compound  symmetry  case  functional  remark  result  measured
HfMn2Co2Zn  P-4m2, #115  (2,2) superlattice  r2SCAN  doubtful  formation energy -0.08 eV/atom  -
Mg2TiVIr2Zn2  P-4m2  1 + 1 superlattice  LDA  -  density of states within about 0.4 eV of the Fermi level 0.598 states/eV per atom; shear modulus (Hill average) 52.09 GPa; Young's modulus (Hill average) 141.6 GPa; Poisson's ratio (Hill average) 0.359; longitudinal speed of sound in a polycrystal 4.924 km/s; transverse speed of sound in a polycrystal 2.308 km/s  -
MgZn3Hg2Te2Se4  Cm  -  PET-OMAD-S (machine-learned potential)  -  volume 26.9 Å³/atom  -
LaZnAlGaGe  P4mm, #99  (2,2) superlattice  PBEsol  -  formation energy -0.48 eV/atom  -
FePtMn2Co2Ni2  Amm2, #38  (1,1) superlattice  PBEsol  -  density of states within about 0.4 eV of the Fermi level 1.472 states/eV per atom; spin polarisation near the Fermi level 18.22 %; largest spin moment on one atom 2.542 μB  -
Te2Se  -  2D sheet, 180°-twisted bilayer, Te-on-Se stacking  r²SCAN+rVV10  doubtful  ionization potential 5.76 eV  -
In4SeS  R-3m  2 + 2 superlattice  PET-MAD-S 1.6 (machine-learned potential)  -  volume 26.9 Å³/atom  -
SrSe2Te  P-421m  -  r2SCAN  -  formation energy -1.13 eV/atom  -
AgScS2  I-42d  -  PBEsol  -  hole mass (harmonic mean over directions) 1.111 m_e  -
CsGdSeS  P2/m  1 + 1 superlattice  PBEsol  -  formation energy -1.82 eV/atom  -
A15 V3Pd  Pm-3n, #223  -  HSE12  -  volume 13.4 Å³/atom  volume 13.96 Å³/atom (diffraction)
BaSrCaIn2Sb4  Cm, #8  (1,1) superlattice  MACE-MPA-0 (machine-learned potential)  -  formation energy -0.69 eV/atom  -